Calculated properties

Within GW (G₀W₀@PBE), hexagonal Na3P (space group P63/mmc) is found to have a computed bandgap of 1.0 eV.
zinc-blende GaAs (space group F-43m) was studied in PBE0, where its computed bandgap equals 2.0 eV. In experiments on it, the band gap is 1.5 eV (300 K).
Within HSE06@PBE, InBN2 (space group P-4m2) (+1% biaxial strain in the (110) plane, other dimensions held) is found to have a computed bandgap of 1.9 eV.
B2 ScAg (space group Pm-3m) (at 10 GPa) was studied in revPBE, where its computed bandgap equals 0.0 eV.
HfSiC2 (space group P3m1) (+2% uniaxial strain along [1-100]) was studied in HSE06@PBE, where its computed bandgap equals 2.1 eV.
Within GGA-PBE, Ga₂BAs₃ (space group I-4m2, No. 119) is found to have a computed bandgap of 0.5 eV.
Ti3AlB (space group Pm-3m) was studied in GGA-PBE, where its computed bandgap equals 0.0 eV.
cassiterite (tin dioxide) (at p = 12 GPa) was studied in HSE06@PBE, where its computed bandgap equals 3.4 eV. Experiment gives SnO2 (P42/mnm) at ambient pressure a band gap of 3.6 eV (300 K, optical).
RuIrPtCu intermetallic (space group P3m1, No. 156) was studied in GGA-PBEsol, where its computed bandgap equals 0.0 eV.
antifluorite magnesium silicide (uniaxial [001] strain of +1.5%) was studied in HSE03, where its computed bandgap equals 0.4 eV. When unstrained Mg2Si (cubic, Fm-3m) is measured, the band gap is 0.77 eV.
Within LDA, K₂CaMgF₆ (potassium calcium magnesium fluoride) (space group Fm-3m, No. 225) is found to have a computed bandgap of 6.6 eV.
Within GGA-PBEsol, GaIn2 (space group Fm-3m) (on the lattice of PtIn2) is found to have a computed bandgap of 0.0 eV.
NaCl-type sodium bromide was studied in HSEsol, where its computed bandgap equals 5.3 eV. Experiment gives it a band gap of 7.5 eV (NaCl structure, approximate value).
GaBAs₂ (space group P-4m2, No. 115) (ε_biax = -2.4% in the (001) plane) was studied in HSE, where its computed bandgap equals 0.9 eV.
Within HSE06@PBE, CdCSe₃ (space group R-3c, No. 167) is found to have a computed bandgap of 1.0 eV.
Within GW (G₀W₀@PBE), c-boron phosphide (uniaxial [110] strain of -1.5%, laterally clamped) is found to have a computed bandgap of 1.8 eV. Measurements on unstrained BP (F-43m) find a band gap of 2.0 eV (300 K).
Within GGA-PBE, SbBN₂ (space group P-4m2, No. 115) (constrained to the AlBN₂ lattice) is found to have a computed bandgap of 0.0 eV.
cooperite (platinum(II) sulfide) (uniaxial [001] strain of +3%, laterally clamped) was studied in LDA (VWN) (remark: doubtful: the gap is so narrow that the bands may be crossed or inverted), where its computed bandgap equals 0.1 eV. Experiment gives unstrained PtS (P42/mmc) an optical gap of 0.8 eV (300 K, direct).
Within WC, ordered Ga₀.₅In₀.₅N (space group P-4m2, No. 115) is found to have a computed bandgap of 0.3 eV. In the lab, Ga0.5In0.5N (alloy, wurtzite, P63mc) shows a band gap of 1.75 eV (film, 295 K, optical absorption).
sphalerite-type cadmium selenide was studied in WC, where its computed bandgap equals 0.4 eV. When it is measured, the band gap is 1.7 eV (zincblende, 300 K).
Within revTPSS, Ga₂AlP₂Sb (space group I-4m2, No. 119) is found to have a computed bandgap of 0.6 eV.
BeZnS₂ (beryllium zinc sulfide) (space group P-4m2, No. 115) was studied in GGA-PBE, where its computed bandgap equals 3.2 eV.
Within GW (G₀W₀@PBE), ordered In₀.₅Al₀.₅P (space group P3m1, No. 156) (ε_biax = -0.8% in the (0001) plane) is found to have a computed bandgap of 2.0 eV. Experimentally, In0.5Al0.5P (alloy, F-43m) has a smallest direct gap of 2.69 eV (film, 5 K).
Within optB86b-vdW, ordered ZnS₀.₅Te₀.₅ (space group P-4m2, No. 115) (ε_biax = +3.6% in the (001) plane) is found to have a computed bandgap of 1.0 eV. Experimentally, unstrained ZnS0.5Te0.5 (alloy) has a band gap of 2.36 eV.
TiTa₃Al₂C₂ (titanium tantalum aluminum carbide) (space group P3m1, No. 156) was studied in GGA-PBEsol, where its computed bandgap equals 0.0 eV.
ordered Mg₀.₅Zn₀.₅O (space group R-3m, No. 166) (+4.5% biaxial strain in (0001), no Poisson relaxation) was studied in GGA-PBEsol, where its computed bandgap equals 2.0 eV. When Mg0.5Zn0.5O (alloy) is measured, the band gap is 4.5 eV (film).
HfTiN2 (space group P-6m2) was studied in r²SCAN, where its computed bandgap equals 0.0 eV.
Within HSE06@PBE, scheelite-type calcium selenate is found to have a computed bandgap of 5.5 eV.
Within r²SCAN, antifluorite rubidium telluride (space group Fm-3m, No. 225) is found to have a computed bandgap of 2.3 eV. As measured, Rb2Te (phase not stated) has a band gap of 3.3 eV.
lead titanate (space group P4mm, No. 99) (ε_biax = +2% in the (001) plane) was studied in mBJ, where its computed bandgap equals 2.4 eV.
Within PBE0@PBE, CsSnAs (space group P63mc) (remark: doubtful: the step to a band edge, which was taken from another method's bands, may not hold here) is found to have a computed bandgap of 0.7 eV.
Within GW (G₀W₀@PBE), NaCl-type strontium telluride (+2.4% biaxial strain in (110), no Poisson relaxation) is found to have a computed bandgap of 2.8 eV. As measured, unstrained SrTe (Fm-3m) has a smallest direct gap of 3.6 eV (optical spectroscopy).